Compound  Space group  System  Method  Remark  Calculated VBM–CBM gap [eV]  measured
orthorhombic ZrPb  Pnma  -  optB86b-vdW  -  0.0  -
hexagonal TiVMo2N4  P-6m2  (11-20) surface, 7.0-Å-thick slab  HSE12  -  0.0  -
La3Zn2Al  -  (110)-oriented slab, ~13 Å thick, outermost Al replaced by Ga  HSE06  -  0.0  -
orthorhombic ordered Mg0.5Cd0.5Te  Fdd2  -  M05  -  3.5  -
monoclinic ordered Hg0.4Zn0.6S0.8Se0.2  Cm  (010) surface, 3.9-Å-thick slab  BEEF-vdW  -  2.0  -
hexagonal Mg2Ni3As  P63/mmc  -  HSE06  -  0.0  -
MgCdSSe  P3m1  (11-20) surface, 8.3 Å film  HSE06  -  3.3  -
orthorhombic Al3SbAs2  Imm2  -  HSE06  -  1.7  -
tetragonal LaPt2B2C (lanthanum platinum borocarbide)  I4/mmm  (100) surface, 3.8-Å-thick slab  MVS  -  0.0  bulk LaPt2B2C (LuNi2B2C type, I4/mmm): band gap = 0 eV (a metal, no gap)
tetragonal calcium titanate  I4/mcm  -  SCAN  -  2.8  CaTiO3 (Pnma): band gap = 3.2 eV (powder, 295 K, UV-vis absorption)
tetragonal NiCu3  P4/mmm  (110) surface, 8.8-Å-thick slab  HISS  -  0.0  bulk Cu0.75Ni0.25 (alloy, Fm-3m): band gap = 0 eV (metallic, no gap)
rhombohedral VSe2 (vanadium diselenide)  R3m  atomically thin sheet, 3 layers thick  LDA  -  0.0  -
Y2SSe2  Immm  (010) surface, 11.2 Å film  HSE06  -  2.3  -
IrRhNi2  I-4m2  (100) surface, 5.4 Å film  r²SCAN  -  0.0  -
tetragonal CaB2C2  I4/mcm  (100) surface, 10.7-Å-thick slab  HSE06  -  1.9  -
tetragonal Ca3W2N6  I4/mmm  -  HSE06  -  0.0  -
Zr2NbSe6  C2/m  -  rVV10  -  0.0  -
tetragonal BaAgSn  P4/nmm  (100) surface, 9.7-Å-thick slab  HSE06  -  0.0  -
tetragonal ordered Zr0.25Ti0.75N  I4/mmm  (100) surface, 10.8-Å-thick slab  PBEsol  -  0.0  -
rhombohedral PbBi2S4  R-3m  -  SCAN  -  1.0  -
orthorhombic Sc6NiGa5  Cmmm  -  r2SCAN+rVV10  -  0.0  -
orthorhombic LiO (lithium peroxide)  Pnma  (001) surface, 15.4-Å-thick slab  r²SCAN  -  2.1  bulk LiO (P63/mmc): optical gap = 3.0 eV (powder, 295 K, UV/Vis diffuse reflectance)
tetragonal PtGaAl4  I41/amd  (110) surface, 10.5-Å-thick slab  HSE06  -  0.0  -
hexagonal LuIrAl  P-62m  (10-10) surface, 12.0-Å-thick slab  HSE06  -  0.0  -
monoclinic RbNaCuAs  P21/m  -  HSE06  -  1.3  -
rhombohedral ordered Mg0.4Zn0.6S0.6Te0.4  R3m  (11-20) surface, 4.1-Å-thick slab  HSEsol  -  3.9  -
HfZr3NbN5  I4mm  (110) surface, 4.5 Å film  HSE06  -  0.0  -
RuInSn  P4/mbm  -  r2SCAN-L  -  0.0  -
BaAgBi  P4/nmm  (100) surface, 12.4 Å film  r²SCAN  doubtful: the gap is so narrow that the bands may be crossed or inverted  0.1  -
tetragonal Sn4PSe3  I4/mmm  (100) surface, 14.5-Å-thick slab  HSE06  -  0.0  -
monoclinic Ta2WMo8  C2/m  (001) surface, 20.5-Å-thick slab  HSE06  -  0.0  -
Ag2Cu3  R-3m  (10-11) surface, 4.7 Å film  HSE06  -  0.0  -